DFT results

Q: What does PET-MAD-S 1.6 (machine-learned potential) give for TiMg (space group R-3m)?
A: The ΔHf is 0.23 eV per atom.

Q: What does DFT (r2SCAN) give for Ti4MoAl3 (space group Cm) (-2% biaxial strain parallel to (100)) (remark: doubtful: the average over energy may be far from the value at the Fermi level itself, and can even change the other way)?
A: The electronic density of states near the Fermi level (within about 0.2 eV) is 0.750 states/eV per atom.

Task: estimate the LAK result for SnSiC2 (space group P-4m2) (cell parameters taken from TiSiC2).
Answer: theoretical minimum vertical band gap 2.860 eV

Q: What does DFT (LDA) give for Ga2AlP3 (space group P3m1)?
A: The hole effective mass mh* harmonically averaged over directions is 0.301 m₀.

Task: estimate the CHGNet 0.3.0 (machine-learned potential) result for NaLiNb2O6 (space group R3).
Answer: volume per atom 12.0 Å³/atom

Q: What does HSE06@PBE give for GeSiC2 (space group R3m) (at 1 GPa)?
A: The theoretical minimum vertical band gap is 1.907 eV.

Q: What does DFT-PBEsol give for a free-standing 2D crystal of GaS?
A: The E_vac − E_CBM is 3.84 eV.

Task: estimate the GFN1-xTB (tight binding) result for Al3Ga3P2As4 (space group Cm).
Answer: volume per atom 22.4 Å³/atom

Task: estimate the DFT-PBEsol result for InGa5N6 (space group Cm) (+3% [100] uniaxial strain).
Answer: theoretical minimum vertical band gap 1.070 eV

Task: estimate the DFT-PBEsol result for CuPbF6 (space group P-1) ([001], [100] shear strain component = +1.5%).
Answer: average nearest-neighbor distance 1.972 angstrom, minimum distance from F to its nearest neighbors 1.922 angstrom and d_max from F to its first coordination shell 2.126 angstrom

Q: What does DFT-PBE give for CoNi3B2 (space group Fmm2) (+1.5% [001] uniaxial strain)?
A: The volume per atom is 8.8 Å³/atom.

Task: estimate the PET-OMAD-S (machine-learned potential) result for AgNiAsCl (space group R3m) (at p = 10 GPa).
Answer: volume per atom 15.5 Å³/atom

Task: estimate the DFT-PBE result for InSe (space group Fm-3m) (cell parameters taken from InTe).
Answer: electronic density of states near the Fermi level (within about 0.2 eV) 0.652 states/eV per atom, ⟨vF⟩ 6.501 10⁵ m/s, C11 3.71 GPa, C12 25.03 GPa and C44 16.47 GPa

Task: estimate the DFT (LDA) result for Ta3Ge (space group Pm-3m).
Answer: volume per atom 16.5 Å³/atom

Q: What does PBEsol+U give for BaPbTi2O6 (space group Amm2) (at p = 6 GPa) (remark: doubtful)?
A: The hole effective mass mh* harmonically averaged over directions is 0.843 m₀.

When unstrained TiO2 (tetragonal 4/mmm) is measured, the density is 4250 kg/m³ (single crystal).
Q: What does DFT-PBE give for TiO2 (space group Fd-3m) (-1.5% biaxial strain parallel to (001))?
A: The density is 1.801 g cm⁻³, the average nearest-neighbor distance is 1.816 angstrom, the minimum distance from Ti to its nearest neighbors is 1.816 angstrom, the d_max from Ti to its first coordination shell is 1.816 angstrom and the relative change in the (001) interplanar spacing is 2.299 %.

Task: estimate the DFT (r2SCAN) result for Nb4CAs3 (space group P3m1).
Answer: density 7.855 g cm⁻³, average nearest-neighbor distance 2.501 angstrom, cell length a 3.348 angstrom, lattice parameter c 26.50 angstrom and average distance from the As site to its 6 nearest neighbors 2.634 angstrom

Q: What does DFT-PBE give for GeSi2O6 (space group C222) (uniaxial [010] strain of +3%, laterally clamped) (remark: doubtful)?
A: The hole effective mass mh* harmonically averaged over directions is 3.106 m₀ and the strain-induced change in total energy is 5.637 meV per atom.

Task: estimate the SCAN result for WC-type NbN (+2.25% biaxial strain in (0001), no Poisson relaxation).
Answer: electronic density of states near the Fermi level (within about 0.2 eV) 0.097 states/eV per atom, strain-induced change in total energy 25.92 meV per atom and ⟨σ∥⟩ (tension positive) 16.59 GPa

In experiments on La3Tl (Pm-3m), the volume is 33.75 Å³/atom (diffraction).
Q: What does DFT-PBE give for La3Tl (space group Pm-3m)?
A: The volume per atom is 32.8 Å³/atom.

Q: What does DFT-PBEsol give for Ti3Pt3Ge2Si (space group I-4m2) (+4.5% biaxial strain parallel to (001))?
A: The theoretical band gap is 0.56 eV.

Task: estimate the DFT-PBEsol result for wurtzite MgTe (space group P63mc) (+3% biaxial strain parallel to (10-10)).
Answer: CBM effective mass 0.16 m₀

Task: estimate the SevenNet-0 (machine-learned potential) result for MgAu2 (space group Fd-3m).
Answer: volume per atom 19.7 Å³/atom

Q: What does EAM (force field) give for Fe2CuNi (space group P3m1)?
A: The lowest q = 0 optical phonon frequency ν_opt (minus sign if imaginary) is 67.11 cm^-1.